Calculated properties

When BaB4S7 (Pmn21) is calculated with HSE06, the computed bandgap energy is 3.77 eV.
When KNaCdO2 (No. 15) is calculated with r²SCAN, the computed bandgap energy is 1.63 eV.
We ran GW (G₀W₀@HSE06) on BiAlS3 (No. 11) and found that its computed bandgap energy is 2.27 eV.
We ran HSE06 on β-zinc pyrovanadate and found that its computed bandgap energy is 3.58 eV.
We ran GW (G₀W₀@r²SCAN) on Sb2(SeO3)2(SeO4) (C2/c) and found that its computed bandgap energy is 6.05 eV.
When ZrTa2Se6 (No. 12) is calculated with r²SCAN+rVV10, the computed bandgap energy is 0.00 eV.
When Ba2PCl (No. 166) is calculated with HSE06, the computed bandgap energy is 1.90 eV.
We ran HSE06 on CaB2C6 (Cmmm) and found that its computed bandgap energy is 0.00 eV.
We ran r²SCAN on Ag5V12O32 (Cm) and found that its computed bandgap energy is 0.00 eV.
We ran r²SCAN on AlB (No. 160) and found that its computed bandgap energy is 0.00 eV.
When BaMgF4 (barium magnesium fluoride) (No. 15) is calculated with HSE06, the computed bandgap energy is 8.42 eV. Measurements on BaMgF4 (Cmc21) find an optical gap of 9.5 eV (absorption onset from transmission and excitation spectra).
We ran r²SCAN on Ti6PtAu (No. 200) and found that its computed bandgap energy is 0.00 eV.
When Rb2Mg(H2P2O7)2·2H2O (No. 2) is calculated with r²SCAN+rVV10, the computed bandgap energy is 6.16 eV.
We ran r²SCAN on Ca2Ta2O7 (calcium pyrotantalate) (No. 4) and found that its computed bandgap energy is 3.93 eV.
We ran HSE06 on LiIn3As2S2 (No. 115) and found that its computed bandgap energy is 1.18 eV.
When BaSb2O6 (barium antimonate) (No. 162) is calculated with GW (G₀W₀@r²SCAN), the computed bandgap energy is 5.65 eV.